First-principles data

compound & space group & case & method & remark & top optical phonon [cm-1] & experimental value \\
\hline
trigonal silicon carbide & No. 156 & - & r²SCAN & without LO-TO splitting & 944 & SiC (3C (zinc blende), F-43m): highest zone-centre phonon 797.5 cm⁻¹ (292 K, FTIR reflectance) \\
Ru3RhSn8 & P422 & +1% biaxial strain in the (100) plane & PBEsol & without LO-TO splitting & 228 & - \\
trigonal CsLiGeF₆ & No. 149 & (0001)-plane biaxial strain: +1.5% & PBEsol & without LO-TO splitting & 580 & - \\
orthorhombic Ga₄PBiSb₂ & No. 25 & - & PBEsol & without LO-TO splitting & 327 & - \\
orthorhombic NbMo₇ & No. 65 & - & PET-OMAD-S (machine-learned potential) & without LO-TO splitting & 260 & - \\
monoclinic In₃SbS₃ & No. 8 & - & r²SCAN & without LO-TO splitting & 341 & - \\
rhombohedral InScAl₃N₅ & No. 160 & -2.4% uniaxial strain parallel to [0001] & PBEsol & without LO-TO splitting & 825 & - \\
orthorhombic MgRuAl & No. 47 & - & PET-OMat-S (machine-learned potential) & without LO-TO splitting & 386 & - \\
tetragonal ordered Hf₁.₅Ti₀.₅Pd & No. 99 & - & PBEsol & without LO-TO splitting & 259 & - \\
cubic mercuric telluride & No. 216 & (001)-plane biaxial strain: -4.5%, cell clamped out of plane & LDA & without LO-TO splitting & 147 & HgTe (zinc blende, F-43m): highest zone-centre phonon 116 cm⁻¹ (film, 1.5 K, resonant Raman scattering) \\
rhombohedral Cd₂Zn₃Se₂Te₃ & No. 160 & - & PET-MAD-S 1.6 (machine-learned potential) & without LO-TO splitting & 225 & - \\
monoclinic ZnInGaGeN₄ & No. 6 & keeping the ZnInGaSnN₄ lattice & r²SCAN & without LO-TO splitting & 681 & - \\